Simulation summary

1. Ga₈Te₃SeS₄, two-dimensional (2D) nanosheet: DFT-PBE (remark: doubtful) ionization energy 5.10 eV
2. BN (space group P6̄m2), two-dimensional (2D) nanosheet, 1 layer: DFT (LDA) ionization energy 6.15 eV
3. (112̄0)-oriented ordered ZnS₀.₅Se₀.₅ surface (space group P3m1), 5.9 Å film: PBE+D3(BJ) ionization energy 6.14 eV
4. (112̄0)-oriented wurtzite GaAs surface (space group P6₃mc), 6.0 Å film: HSE06@PBE ionization energy 5.68 eV; vs observed: GaAs (F-43m): ionisation energy 5.5 eV (photoemission threshold)
5. InSbSeTe₂ (space group R3m), two-dimensional (2D) nanosheet, 1 layer: LAK (remark: doubtful) ionization energy 5.55 eV
6. PbBrCl, two-dimensional (2D) nanosheet: DFT-PBEsol ionization energy 7.30 eV
7. (010)-oriented wolframite-type ScTaO₄ surface, 11.4 Å film: DFT-PBEsol ionization energy 7.03 eV
8. (0001)-oriented beta-Si₃N₄ surface, 4.4 Å film: PW91 ionization energy 5.91 eV
9. CrSiTe₃ (space group R3̄), two-dimensional (2D) nanosheet, 2 layers: rev-vdW-DF2 ionization energy 5.18 eV
10. 2H-WS2 (space group P63/mmc), sheet, 1 layer: HSE06@PBE ionization energy 5.87 eV; vs observed: WS2 (R3m): ionisation energy 5.74 eV (film, 1 layer)
11. (010)-oriented AgGaAsBr surface (space group Cc), 4.2 Å film: WC ionization energy 5.61 eV
12. lonsdaleite (C), (0001) face, 8.3 Å film, hydrogen-capped: PBE+D3 ionization energy 3.25 eV
13. ordered Hf₀.₅Zr₀.₅S₂ (space group C2/m), two-dimensional (2D) nanosheet, 2 layers: r²SCAN+rVV10 ionization energy 6.67 eV
14. In₃AlGa₂S₃Se₃ (space group Cm), two-dimensional (2D) nanosheet, 1 layer: PBE+D3(BJ) (remark: doubtful) ionization energy 5.60 eV
15. ordered Ga₀.₅Al₀.₅Te, gallium-site zinc in a sheet, under -0.8% of biaxial strain in its plane, 1 in 9: HSEsol (remark: doubtful) ionization energy 5.64 eV
16. (0001)-oriented α-quartz SiO₂ surface (space group P3₂21), 7.3 Å film: DFT-PBEsol ionization energy 8.47 eV; vs observed: SiO2 (amorphous): ionisation energy 9.4 eV